First-principles data

Zn6S2Se3Te [P3m1], As substituting for Se (site 1 of 3), 1 in 9 / GGA-PBEsol (remark: doubtful) / net spin moment of the cell 0.227 μB / largest spin moment on one atom 0.044 μB
GeSiW [No. 59], As at the Ge position (As_Ge), 1 in every 8 substituted / r²SCAN / substitution energy 0.43 eV
AlCuSc2 [No. 123] / PW91 (remark: doubtful: it includes the strain energy of another functional's geometry) / energy of mixing from ScCu and ScAl in the Pm-3m structure 24.10 meV/atom
C54 titanium disilicide, (100) face, 6.0-Å-thick slab / GGA-PBEsol / surface energy 2.38 J/m²
Al2PAs [R3m], (11-20) surface, 15.8 Å film / GGA-PBE / electron affinity 4.50 eV
potassium yttrium tetrafluoride (KYF4), slab model of the (11-20) surface, approximately 8 Å thick, indexed in the ordered unit cell, with Na on the outermost K sites / HSE06@PBE / electron affinity 1.22 eV
Ga2InO6Sc [No. 146] / GGA-PBEsol (remark: doubtful) / hole mass (harmonic mean over directions) 1.895 m_e
N3NbTiZr [No. 44], (010) face, 6.6-Å-thick slab / GGA-PBEsol / work function 2.63 eV
ZrTi2Si3O12 [P1] / GGA-PBE / volume 17.1 Å³ per atom
cobalt disulfide (CoS2) [No. 205] / GGA-PBEsol / volume 13.1 Å³ per atom [measured: volume = 14.16 Å³/atom (295 K, diffraction)]
Ta4Se5S3, sheet / r²SCAN (remark: doubtful: it includes the strain energy of another functional's geometry) / formation energy -1.01 eV per atom
As2LaPd2 [No. 139], neutral vacancy on the Pd sublattice (V_Pd), 25-atom supercell / r²SCAN+rVV10 / density of states within about 0.4 eV of the Fermi level 0.342 states/eV per atom
MgO3Zn2 [No. 71] / GGA-PBE / volume 10.0 Å³ per atom
gamma-lithium aluminum oxide, (001) face, 4.7-Å-thick slab / HSE06@PBE / calculated smallest direct gap 5.082 eV
Mn3Sn [No. 194], (0001) face, 8.5-Å-thick slab / GGA-PBEsol / net magnetic moment 1.66 μB per atom
ordered Cd0.5Hg0.5Te [No. 8] / GGA-PBEsol / lattice constant a 15.24 Å / lattice constant b 4.602 Å / lattice constant c 7.955 Å / density 6.869 g/cm³ / mean distance to the nearest neighbour 2.812 Å / β of the conventional cell 100.1 °
ordered Ge0.2Si0.8C [No. 119], neutral Si on the Ge site (Si_Ge), relative to the pure elements, supercell of 50 atoms / GGA-PBEsol (remark: doubtful: it includes the strain energy of another functional's geometry) / formation energy -1.46 eV
ordered Mo0.875W0.125 [No. 229], neutral Mo on the W site (Mo_W), 32-atom supercell / GGA-PBEsol / mean outward shift of the defect site's first shell of neighbours -0.003 Å / largest shift of a host atom 0.003 Å
bismuth selenochloride (BiSeCl) [No. 62], (001) face, 15.6-Å-thick slab / r²SCAN (remark: doubtful: it includes the strain energy of another functional's geometry) / surface energy 0.10 J/m²
cubic perovskite CsCaF3 [Pm-3m], neutral Cs vacancy, 35-atom cell, from the pure elements / GGA-PBEsol / formation energy 6.49 eV
TiMoC2 [R-3m] / WC (remark: doubtful: it includes the strain energy of another functional's geometry) / formation energy -0.58 eV per atom
thallous oxide (Tl2O) [No. 166] / r²SCAN / calculated smallest direct gap 0.943 eV
ordered AgBr0.75Cl0.25 [No. 221], Zn at the Ag position (Zn_Ag) (next to 6 Br), 1 in every 16 substituted / GGA-PBE / substitution energy 0.29 eV
Cd2PCl [P3m1], sheet, 3 layers / PBE+D3(BJ) / calculated band gap 0.00 eV
SbScSeTe2 [No. 160] / optB88-vdW / density of states within about 0.4 eV of the Fermi level 0.056 states/eV per atom
α-zirconium, (0001) face, 5.2-Å-thick slab / GGA-PBEsol / work function 4.14 eV [measured: Zr (P63/mmc): work function = 4.12 eV (thermionic emission)]
titania (TiO2) [No. 227] / GGA-PBEsol / lattice constant a 8.344 Å
wurtzite ZnO [P63mc], (10-10) surface, 11.4 Å film / GGA-PBEsol (remark: doubtful: it includes the strain energy of another functional's geometry) / surface energy 0.94 J/m²
F6InRb2Sc [No. 225] / r²SCAN (remark: doubtful: it includes the strain energy of another functional's geometry) / formation energy -3.27 eV per atom
ordered Hf0.5Zr0.5O2 [No. 11], (010) face, 3.6-Å-thick slab / DFT-LDA / ionization potential 6.30 eV
Ruddlesden-Popper Ba2ZrO4 [I4/mmm] / GGA-PBEsol / volume 16.7 Å³ per atom [measured: volume = 17.16 Å³/atom (diffraction)]
boron nitride (BN) [No. 187], neutral vacancy on the B sublattice (V_B) (site 2 of 2), supercell of 36 atoms, under nitrogen-rich conditions / optB88-vdW (remark: doubtful: it includes the strain energy of another functional's geometry) / formation energy 7.08 eV